Computed values

ordered Hf0.25Ti0.75Se2 in I-42m | DFT (PBEsol) | cell volume per atom 21.5 A^3/atom
Sb2Pb2O7 in Fd-3m | DFT (PBE) | cell volume per atom 14.5 A^3/atom [expt.: volume 12.78 Å³/atom (diffraction)]
Cr6YGe5Si in Cmcm | DFT (PBE) | cell volume per atom 14.2 A^3/atom
gallium arsenide, (001)-plane biaxial strain: -3% | DFT (PBE) | cell volume per atom 23.2 A^3/atom [expt.: unstrained GaAs (F-43m): volume 22.59 Å³/atom (diffraction)]
Zr2SrBa3O8 in Amm2, -1.5% strain applied along the [001] axis | rigid-ion Morse (force field) | cell volume per atom 16.6 A^3/atom
layered hexagonal aluminum nitride | DFT (PBEsol) | cell volume per atom 9.8 A^3/atom [expt.: AlN (P63mc): volume 10.43 Å³/atom (diffraction)]
VGe3 in Pm-3n | PW91 | cell volume per atom 16.7 A^3/atom
ordered In0.75Ga0.25P in R3m | PET-OMat-S (machine-learned potential) | cell volume per atom 25.0 A^3/atom
Ga2AlN3 in P3m1, +2% biaxial strain in the (11-20) plane | PET-OMAD-S (machine-learned potential) | cell volume per atom 11.4 A^3/atom
W2ZnCdO8 in P2, (010)-plane biaxial strain: +3% | DFT (PBEsol) | cell volume per atom 12.1 A^3/atom
WNbO4 in Pmn21, (001)-plane biaxial strain: +2.4% | DFT (PBE) | cell volume per atom 11.9 A^3/atom
molybdenum sulfide selenide in P-6m2, (0001)-plane biaxial strain: +1.5% | PBE+D3(BJ) | cell volume per atom 18.9 A^3/atom
ordered Si0.5Sn0.5 in P3m1, (11-20)-plane biaxial strain: -1% | DFT (PBE) | cell volume per atom 27.7 A^3/atom
AlGaIn2SbAs3 in Pmm2, +1% strain applied along the [010] axis | PW91 | cell volume per atom 28.1 A^3/atom
Mn2AsCl in P4mm, (001)-plane biaxial strain: +2.4% | rev-vdW-DF2 | cell volume per atom 20.6 A^3/atom
Al6P5N in P31m, (0001)-plane biaxial strain: -1.2% | LAK | cell volume per atom 18.2 A^3/atom